| formula | symmetry | case | experiment | functional | remark | result |
|---|---|---|---|---|---|---|
| Cs2AgBiBr6 | Fm-3m | - | highest zone-centre phonon 175 cm⁻¹ (single crystal, Raman spectroscopy at 532 nm) | RPBE | without LO-TO splitting | top zone-centre optical mode 146 1/cm |
| copper iron selenide (CuFeSe$_2$) | #111 | geometry optimized with r2SCAN | - | LC-ωPBE | - | computed smallest direct band-gap energy E$_g$,dir 5.87 eV |
| Be$_3$Al$_2$Si$_6$O$_{18}$ beryl | - | - | volume 11.64 Å³/atom (diffraction) | rVV10 | - | volume per atom 12 Å3/atom |
| Ti3GeC2 | P63/mmc | - | - | r2SCAN+rVV10 | - | magnetic moment per atom 0.0 μ_B/atom |
| cubic spinel cadmium chromite | - | - | electronic permittivity 4.6 (cubic spinel, single crystal, infrared reflectivity fit) | LDA | - | ion-clamped dielectric constant 7.02 |
| cobalt monoboride (CoB) | #62 | - | - | r²SCAN | - | ΔH$_f$ -0.3 eV per atom |
| Ba3Er2P4S16 | Pbcn | - | - | r2SCANh | 4f levels left out | computed band gap 3.4 eV |
| russellite bismuth tungstate | - | - | a = 5.441, b = 16.44, c = 5.47 Å (298 K, powder XRD, on the paper's own axes) | MS2 | - | a 5.462 Å; lattice constant b 16.514 Å; unit-cell parameter c 5.471 Å |
| Heusler Co$_2$TiAl | - | - | formation enthalpy -220 kJ/mol, or -0.57 eV/atom (powder, 298 K, high-temperature direct synthesis calorimetry) | PBE | - | ΔH$_f$ -0.6 eV per atom |
| A15 Nb3Sn | Pm-3n | - | volume 18.42 Å³/atom (diffraction) | revPBE | - | volume per atom 19 Å3/atom |
| sodium ferrite (NaFeO$_2$) | #33 | - | volume 13.60 Å³/atom (diffraction) | r²SCAN | - | volume per atom 13 Å3/atom |
| siderite (iron carbonate) | - | - | bulk modulus 123.7 GPa (siderite, adiabatic) | BEEF-vdW, under hydrostatic pressure | - | bulk elastic modulus 92 GPa |
| wurtz-kesterite Li$_2$ZnSnSe$_4$ | - | - | - | r2SCAN+D3 | - | ΔH$_f$ -0.9 eV per atom |
| orthorhombic SiS2 | Ibam | - | volume 24.96 Å³/atom (diffraction) | PBEsol | - | volume per atom 26 Å3/atom |
| orthorhombic strontium plumbate | - | geometry optimized with r2SCAN | band gap 1.76 eV (optical) | G0W0@PBE | - | computed smallest direct band-gap energy E$_g$,dir 1.42 eV |
| tetragonal thallium indium diselenide | - | - | - | RPBE | - | ΔH$_f$ -0.5 eV per atom |
| Fe3P | I-4 | - | - | r2SCAN+rVV10 | - | E$_{coh}$ 4.86 eV per atom |
| tin niobate (SnNb$_2$O$_6$) | #15 | - | - | r2SCAN+rVV10 | - | computed smallest direct band-gap energy E$_g$,dir 1.98 eV |
| Nb2CAs MAX phase | P63/mmc | - | - | PBE+D3 | - | volume per atom 14 Å3/atom |
| diamond cubic silicon | - | - | a = 5.43 Å (face-centred cubic) | HSEsol | - | a 5.418 Å |
| B2 rhodium aluminide | #221 | - | formation enthalpy -212.7 kJ/mol (powder, direct synthesis calorimetry) | BLYP | - | ΔH$_f$ -1.1 eV per atom |
| phenakite-type FLiBe | - | - | formation enthalpy -544.18 kcal/mol (298 K) | vdW-DF-cx | - | ΔH$_f$ -3.2 eV per atom |
| PbCl2-type thorium disulfide | - | - | a = 7.263, b = 4.267, c = 8.617 Å (diffraction, on the paper's own axes) | rVV10 | - | a 7.352 Å; lattice constant b 4.334 Å; unit-cell parameter c 8.733 Å |
| KAg$_2$PS$_4$ | #121 | - | - | vdW-DF-cx | - | ΔH$_f$ -0.5 eV per atom |
| V2CAs | P63/mmc | - | - | optB88-vdW | - | ΔH$_f$ -0.6 eV per atom |
| Cs$_2$W$_3$O$_9$(TeO$_3$) | #173 | - | - | HSE06, corrected for spin-orbit coupling | - | computed smallest direct band-gap energy E$_g$,dir 3.91 eV |
| SbSBr | Pnma | - | - | rev-vdW-DF2 | - | ΔH$_f$ -0.5 eV per atom |
| demicheleite-(Cl) (BiSCl) | Pnma | - | a = 7.751, b = 3.995, c = 9.992 Å (diffraction, on the paper's own axes) | rVV10 | - | a 7.855 Å; lattice constant b 4.053 Å; unit-cell parameter c 9.943 Å |
| Na2WO4 | Fd-3m | - | formation enthalpy -1545 kJ/mol (reaction calorimetry) | revPBE | - | ΔH$_f$ -2.1 eV per atom |
| rutile TiO2 | P42/mnm | - | a = 4.593, c = 2.961 Å (rutile) | HSEsol | - | a 4.547 Å; unit-cell parameter c 2.928 Å |
| hcp Cd | P63/mmc | - | shear modulus 25.1 GPa, Young's modulus 60 GPa (293 K), Poisson's ratio 0.3 (293 K, isotropic solid), C11 114.5 GPa (hcp, single crystal, 300 K, adiabatic), C12 39.3 GPa (hcp, 293 K), C13 39.9 GPa (hexagonal, single crystal, 300 K) | AM05 | - | aggregate shear modulus 26.0 GPa; aggregate Young's modulus 67.3 GPa; orientation-averaged Poisson's ratio 0.292; elastic stiffness constant C$_{11}$ 129 GPa; elastic stiffness constant C$_{12}$ 46.8 GPa; elastic stiffness constant C$_{13}$ 35.9 GPa |
| rock-salt strontium sulfide | #225 | - | zone-centre LO phonon 282 cm⁻¹ | r2SCAN+D4 | - | highest Γ phonon frequency (with NAC) 291 1/cm; wavenumber of the LO mode at the zone centre 291 1/cm |